Computed values

## Sc2GaN3 (I4/mmm), on the lattice of Sc2InN3
GGA-PBEsol results
modulus of rigidity (Hill average): 108.0 GPa
Young's modulus (Voigt–Reuss–Hill average): 256.8 GPa
elastic modulus C11: 328.7 GPa
elastic modulus C12: 3.21 GPa
elastic modulus C13: 95.89 GPa

## Zn3SeTe2 (P3m1, No. 156)
HSE06@PBE results
calculated min. direct gap: 1.324 eV

## ordered Ta0.5Nb0.5Sb (Imm2, No. 44)
SevenNet-0+D3(BJ) (machine-learned potential) results
remark: doubtful: it relaxed to a cell whose proportions differ from the given one's by over 8%
min. optical phonon freq. at Γ (imag. as negative): 74.11 cm⁻¹

## NaAs (P4/mmm, No. 123)
LAK results
V/N: 19.7 Å^3/atom

## BaPbHf2O6 (Amm2)
GGA-PBE results
formation energy from the elements: -3.01 eV per atom

## ordered Si0.5Ge0.25Sn0.25 (Pmm2, No. 25), +3% uniaxial strain parallel to [001]
PBE0 results
calculated min. direct gap: 1.597 eV

## CdTaSe2 (P-6m2, No. 187)
rev-vdW-DF2 results
elastic modulus C13: 13.27 GPa
elastic modulus C33: 70.60 GPa
elastic modulus C44: 5.25 GPa
Hill-averaged Poisson ratio: 0.309

## HfWO5 (Pmm2), +2% biaxial strain in the (001) plane, other dimensions held
GGA-PBEsol results
remark: doubtful: the gap is so narrow that the bands may be inverted
electron effective mass m*: 0.77 mₑ

## Zn2MgO3 (Cm, No. 8)
GGA-PBEsol results
calculated band gap: 1.32 eV
experiment: Zn2MgO3 (alloy, P63mc): band gap 3.99 eV (film, optical transmission)

## GaScO3 (R3c, No. 161), under biaxial strain of +2% in the (0001) plane
GGA-PBE results
V/N: 11.3 Å^3/atom

## Pb3S2Se (Cmmm, No. 65)
GGA-PBE results
remark: doubtful: the cells may differ in a second way, such as a distortion that only some of them made, so their differences needn't come from the stated change
mass density: 7.528 g/cm³
nearest-neighbor distance averaged over all atoms: 3.017 Å

## GeO2 (Ima2, No. 46)
LDA results
electron effective mass m*: 0.50 mₑ

## Au3CuSn4 (C2/m), -2% biaxial strain in the (001) plane
optB88-vdW results
V/N: 22.6 Å^3/atom

## TaHfGeO6 (Imm2, No. 44)
LAK results
near-Fermi-level density of states (DOS, window half-width ≈ 0.2 eV): 0.093 states/eV per atom

## B2NP (Cmm2, No. 35), pressure: 1.5 GPa
PBE+D3 results
calculated min. direct gap: 0.889 eV

## WReS4 (P21/m)
LDA results
formation energy from the elements: -0.90 eV per atom